Compound	Space group	System	observed	Functional	Remark	Result
Co3Ni2Si10	C2/m	-	-	DFT-PBEsol	doubtful: it includes the strain energy of another functional's geometry	E_form -0.6 eV/atom
Cd2HgSe2S	P3m1	-	-	DFT-PBE	-	alloy formation enthalpy from the P3m1 parent compounds Cd2HgS3 and Cd2HgSe3 -1.175 meV atom⁻¹
wurtzite magnesium monoxide(11-20) surface	P63mc	13.2 Å film	MgO (rocksalt, Fm-3m): electron affinity 0.85 eV (300 K)	DFT-PBEsol	-	EA 2.6 eV
WZ indium monophosphide	-	Ge atom occupying a P lattice site (GeP), 25% Ge	-	DFT-HSE06	-	computed electronic gap between occupied and empty levels 0.000 eV
BiSb3Se2Te4	-	Ge atom occupying a Sb lattice site (GeSb) (site 2 of 3) in a sheet, 1 in 6	-	SCAN	-	WF 5.2 eV
NbGeCSi	P3m1	(11-20) surface, 3.7 Å film	-	DFT-PBEsol	-	WF 3.5 eV
antifluorite dipotassium monosulfide	-	-	-	HSE06@PBE	-	computed maximum gap around the Fermi energy 3.285 eV; computed electronic gap between occupied and empty levels 3.285 eV
W4MoN5	Amm2	-	-	PET-OMAD-S (machine-learned potential)	-	incompressibility 353 GPa
FeMnGe2(001) surface	P21	14.1 Å film	-	DFT-PBE	-	WF 4.4 eV
Ga8ScBa(010) surface	C2/m	6.9 Å film	-	DFT-PBEsol	-	WF 3.9 eV
Al4PAs2Sb	Pmm2	neutral P vacancy (VP), 32-atom cell	-	DFT-PBEsol	-	total magnetic moment per cell 0.998 Bohr magnetons; largest on-site spin moment 0.067 Bohr magnetons
CoFe7	I4/mmm	neutral Fe vacancy (VFe) (site 1 of 3), under -2.4% of biaxial strain in the (001) plane, 32-atom cell	-	DFT-PBEsol	doubtful	mean density of states in a window of roughly ±0.4 eV centred on E_F 0.856 states/eV per atom
kesterite copper zinc silicon selenide	-	-	Cu2ZnSiSe4 (wurtz-stannite, Pmn21): band gap 2.2 eV (indirect, E parallel to c, extrapolated to 0 K)	HSEsol	-	computed band gap 1.7 eV
lanthanum copper oxyselenide	P4/nmm	-	-	MACE-MPA-0 (machine-learned potential)	-	E_form -2.1 eV/atom
CuP2	P21/c	(001) surface, 10.5 Å film	-	MACE-MPA-0+D3(BJ) (machine-learned potential)	-	surface energy σ 1.4 J m-2
NiPt2Co(110) surface	Pmmm	6.5 Å film	-	DFT-PBE	-	surface energy σ 1.7 J m-2
KNaCl2(11-20) surface	R-3m	4.3 Å film	-	DFT (LDA)	-	computed band gap 4.5 eV
L21 InNi2Mn	-	-	a = 6.067 Å (L2_1 Heusler, cubic, 293 K, X-ray diffraction)	DFT-PBE	-	a 6.063 Å; density 8.559 g/cc; nearest-neighbor distance averaged over all atoms 2.625 Å; mean bond length at the Mn site for 8-fold coordination 2.625 Å
NiPdGeSi(010) surface	Pmc21	5.9 Å film	-	DFT-r2SCAN	-	mean density of states in a window of roughly ±0.2 eV centred on E_F 0.490 states/eV per atom
Sn	P63/mmc	(0001) surface, 7.7 Å film, hydrogen-capped	-	DFT-PBE	-	IP 4.7 eV
GaInPAs(11-20) surface	R3m	6.2 Å film	-	MACE-MPA-0 (machine-learned potential)	-	surface energy σ 0.5 J m-2
GaAu2Li4As	R3m	neutral Ga vacancy (VGa), 32-atom cell	-	DFT-PBEsol	-	mean density of states in a window of roughly ±0.4 eV centred on E_F 0.225 states/eV per atom
Al3Pt2	P-3m1	neutral Pt vacancy (VPt), 45-atom cell, Al-rich	-	PET-MAD-S 1.6 (machine-learned potential)	-	E_form 0.5 eV
aluminum orthotantalate	Cmmm	-	-	DFT-r2SCAN	-	electron effective mass 0.88 mₑ